First-principles data

protoenstatite (MgSiO3) by r2SCAN -> ε∞ (r2SCAN) 2.68 [experiment: MgSiO3 (Pbca): electronic permittivity 2.76 (along a, 60 K, polarised infrared reflectance)]